DFT results

crystal  symmetry  case  experimental value  theory  remark  result
monoclinic Ca2MgSbO6  P21/c, No. 14  -  -  r2SCAN meta-GGA  may be too low, without LO-TO splitting  ω_max 698 1/cm
MgFeO(BO3)  Pnma  -  -  r²SCAN+U and HSE06  -  high-frequency dielectric constant 3.64; lattice contribution to the permittivity ε_latt 8.17; refraction index 1.91; refractive index anisotropy (Δn) 0.083; R (below E_g) 0.097; electronic dipole polarizability 7.55 Å³ per formula unit
CoMnSe2  P-4m2  -  -  r²SCAN+rVV10  -  Co phonon band center 151 1/cm; Mn phonon band center 183 1/cm; Se phonon band center 138 1/cm
orthorhombic GaPO4  C2221, No. 20  -  GaPO4 (P3121): electronic permittivity = 2.57 (optical); GaPO4 (quartz type, P3121): refractive index = 1.603 (at 589 nm)  HSE06 hybrid DFT  -  high-frequency dielectric constant 2.39; refraction index 1.55; refractive index anisotropy (Δn) 0.006; R (below E_g) 0.046; electronic dipole polarizability 6.33 Å³ per formula unit
rhombohedral Ag3MoO3F3  R3, No. 146  n-type carriers  -  r²SCAN + spin-orbit coupling  -  absolute Seebeck coefficient S(T = 300 K) at doping level N = 1e+18 cm⁻³ -606 μV K⁻¹; absolute Seebeck coefficient S(T = 300 K) at doping level N = 1e+19 cm⁻³ -408 μV K⁻¹; absolute Seebeck coefficient S(T = 300 K) at doping level N = 1e+20 cm⁻³ -214 μV K⁻¹; absolute Seebeck coefficient S(T = 300 K) at doping level N = 1e+21 cm⁻³ -50 μV K⁻¹
monoclinic CuAuSe2S2  P21/m, No. 11  -  -  r2SCAN meta-GGA  -  Cu phonon band center 120 1/cm; Au phonon band center 109 1/cm; Se phonon band center 157 1/cm; S phonon band center 258 1/cm
tetragonal CuVF6  I4/mmm, No. 139  -  -  r2SCAN meta-GGA  has imaginary modes  maximum imaginary frequency in the phonon spectrum (given as negative) -77 1/cm
monoclinic CaP2N4  Cc, No. 9  -  -  r2SCAN meta-GGA  -  largest ω_LO among the polar modes 1246 1/cm
monoclinic AgHg2InSe4  Cm, No. 8  -  -  r²SCAN+rVV10  may be too low, without LO-TO splitting  ω_max 231 1/cm
trigonal FeSn2(CN)6  P-3, No. 147  -  -  r²SCAN and r²SCAN+rVV10  -  largest ω_LO among the polar modes 2136 1/cm
pyrite-type SiP2  Pa-3  -  -  r²SCAN + spin-orbit coupling  The undoped crystal's own electrons and holes change the coefficient by 10 μV/K or more up to 10²¹ per cm³ at 300 K, up to 10²¹ at 600 K and up to 10²¹ at 900 K, and the second set's often at heavier doping and lower temperature too. Those values hang on the overlap, and on giving electrons and holes the same relaxation time. r2SCAN can close a real gap. HSE06 gives these bands no gap  intrinsic conductivity normalised by the relaxation time τ at room temperature 160 ×10¹⁸ per Ω m s; intrinsic conductivity normalised by the relaxation time τ at 600 K 160 ×10¹⁸ per Ω m s; intrinsic conductivity normalised by the relaxation time τ at 900 K 160 ×10¹⁸ per Ω m s
AgGaP2S6  C2  -  -  r²SCAN + spin-orbit coupling  -  intrinsic carrier concentration n_i at T = 900 K 3.9e+16 per cm³